Simulation summary

Experiment gives InP (F-43m) a highest zone-centre phonon of 304 cm⁻¹ (at room temperature, by Raman scattering, on a single crystal). With PBE+D3(BJ), we obtain for zinc-blende InP (F-43m) (remark: without LO-TO splitting) a maximum zone-center phonon frequency (no LO-TO splitting) of 296 1/cm.
Calculations on In2AlPSb2 (P3m1) with PW91 (remark: without LO-TO splitting) yield a maximum zone-center phonon frequency (no LO-TO splitting) of 314 1/cm.
With PET-MAD-S 1.6 (machine-learned potential), we obtain for ZrTaN2 (P-6m2) (-0.75% uniaxial strain along [11-20]) (remark: without LO-TO splitting) a maximum zone-center phonon frequency (no LO-TO splitting) of 699 1/cm.
In the lab, unstrained MgSiN2 (wurtzite-derived orthorhombic, Pna21) shows a highest zone-centre phonon of 1026 cm⁻¹ (powder, Raman). Calculations on rhombohedral magnesium silicon nitride (R3m) ((0001) in-plane biaxial strain of +3%, no out-of-plane cell relaxation) with GGA-PBE (remark: without LO-TO splitting) yield a maximum zone-center phonon frequency (no LO-TO splitting) of 994 1/cm.
With GGA-PBEsol, we obtain for orthorhombic silver sulphate (Fddd) (lattice fixed to that of Na2SO4) (remark: without LO-TO splitting) a maximum zone-center phonon frequency (no LO-TO splitting) of 1038 1/cm.
With rigid-ion Morse (force field), we obtain for orthorhombic BaSrZrSnO6 (Pmmm) (remark: without LO-TO splitting) a maximum zone-center phonon frequency (no LO-TO splitting) of 877 1/cm.
Calculations on rhombohedral PbSi3 (R3m) (lattice fixed to that of SnSi3) with LDA (remark: without LO-TO splitting) yield a maximum zone-center phonon frequency (no LO-TO splitting) of 482 1/cm.
Calculations on CdI2-type tin diselenide with PBE+D3(BJ) (remark: without LO-TO splitting) yield a maximum zone-center phonon frequency (no LO-TO splitting) of 240 1/cm.
With SevenNet-0 (machine-learned potential), we obtain for monoclinic SnGeSi4N8 (Pm) (remark: without LO-TO splitting) a maximum zone-center phonon frequency (no LO-TO splitting) of 1001 1/cm.
Calculations on hexagonal close-packed palladium with SevenNet-l3i5 (machine-learned potential) (remark: without LO-TO splitting) yield a maximum zone-center phonon frequency (no LO-TO splitting) of 191 1/cm.
Calculations on orthorhombic PZT 50/50 (Pmm2) with MACE-MPA-0+D3(BJ) (machine-learned potential) (remark: without LO-TO splitting) yield a maximum zone-center phonon frequency (no LO-TO splitting) of 702 1/cm.
Calculations on orthorhombic BaPbSn2O6 (Amm2) ((001) plane strained biaxially by -1%) with PET-OMAD-S+D3(BJ) (machine-learned potential) (remark: without LO-TO splitting) yield a maximum zone-center phonon frequency (no LO-TO splitting) of 739 1/cm.
With r²SCAN, we obtain for Ge3Si (P-6m2) (remark: without LO-TO splitting) a maximum zone-center phonon frequency (no LO-TO splitting) of 407 1/cm.
With MACE-MPA-0 (machine-learned potential), we obtain for Sc3InN4 (Pm-3m) (remark: without LO-TO splitting) a maximum zone-center phonon frequency (no LO-TO splitting) of 492 1/cm.
With PET-OMAD-S (machine-learned potential), we obtain for orthorhombic Ti3VSi2Ge2 (Pmmm) (remark: without LO-TO splitting) a maximum zone-center phonon frequency (no LO-TO splitting) of 362 1/cm.
Calculations on hexagonal RhPb (P63/mmc) with PET-OMat-S (machine-learned potential) (remark: without LO-TO splitting) yield a maximum zone-center phonon frequency (no LO-TO splitting) of 162 1/cm.
Calculations on trigonal ZrSSe (P3m1) with PBE+D3(BJ) (remark: without LO-TO splitting) yield a maximum zone-center phonon frequency (no LO-TO splitting) of 309 1/cm.
With PET-OMat-S (machine-learned potential), we obtain for rhombohedral ZnRhP2 (R3m) (remark: without LO-TO splitting) a maximum zone-center phonon frequency (no LO-TO splitting) of 354 1/cm.
With GGA-PBE, we obtain for trigonal InGaSb2 (P3m1) (remark: without LO-TO splitting) a maximum zone-center phonon frequency (no LO-TO splitting) of 196 1/cm.
With PET-MAD-S 1.6 (machine-learned potential), we obtain for hexagonal LaRh3Si2 (P6/mmm) (remark: without LO-TO splitting) a maximum zone-center phonon frequency (no LO-TO splitting) of 377 1/cm.
With r²SCAN, we obtain for tetragonal BaLaAlO4 (I4mm) (lattice fixed to that of SrLaAlO4) (remark: without LO-TO splitting) a maximum zone-center phonon frequency (no LO-TO splitting) of 669 1/cm.
With PET-OMat-S (machine-learned potential), we obtain for tetragonal lithium antimonide (P4/mmm) (remark: without LO-TO splitting) a maximum zone-center phonon frequency (no LO-TO splitting) of 374 1/cm.
Calculations on cubic zirconium nitride with GGA-PBEsol (remark: without LO-TO splitting) yield a maximum zone-center phonon frequency (no LO-TO splitting) of 501 1/cm.
With PET-OMat-S (machine-learned potential), we obtain for rhombohedral GaAlPSb (R3m) (remark: without LO-TO splitting) a maximum zone-center phonon frequency (no LO-TO splitting) of 412 1/cm.
With PET-MAD-S 1.6 (machine-learned potential), we obtain for a 2D form of MoSeTe (ε_biax = +0.5% in plane) (remark: without LO-TO splitting) a maximum zone-center phonon frequency (no LO-TO splitting) of 313 1/cm.
With r²SCAN, we obtain for cubic SnSi3C4 (P-43m) (-3.6% uniaxial strain parallel to [111]) (remark: without LO-TO splitting) a maximum zone-center phonon frequency (no LO-TO splitting) of 833 1/cm.
Calculations on rhombohedral AgCrSeTe (R3m) with SevenNet-0 (machine-learned potential) (remark: without LO-TO splitting) yield a maximum zone-center phonon frequency (no LO-TO splitting) of 210 1/cm.
Calculations on hexagonal PbGe2C (P-6m2) with PW91 (remark: doubtful: differences from other cells or methods may come from unequal k-meshes, smearings or other settings; without LO-TO splitting) yield a maximum zone-center phonon frequency (no LO-TO splitting) of 570 1/cm.
Calculations on hexagonal LiMg7 (P-6m2) ((0001) plane strained biaxially by -0.5%) with GGA-PBEsol (remark: without LO-TO splitting) yield a maximum zone-center phonon frequency (no LO-TO splitting) of 285 1/cm.
Calculations on tetragonal Pb2HfTiO6 (P4mm) with SevenNet-0 (machine-learned potential) (remark: without LO-TO splitting) yield a maximum zone-center phonon frequency (no LO-TO splitting) of 737 1/cm.
With GGA-PBEsol, we obtain for trigonal GeSi2 (P-3m1) (remark: without LO-TO splitting) a maximum zone-center phonon frequency (no LO-TO splitting) of 488 1/cm.
Calculations on trigonal magnesium silicon arsenide (P3m1) with MACE-MPA-0 (machine-learned potential) (remark: without LO-TO splitting) yield a maximum zone-center phonon frequency (no LO-TO splitting) of 416 1/cm.